Calculated properties

GGA-PBE run on β-zirconium, external pressure of 0.5 GPa finished: volume = 22.7 A^3/atom [experimental value: Zr (Im-3m) at ambient pressure: volume 23.72 Å³/atom (diffraction)]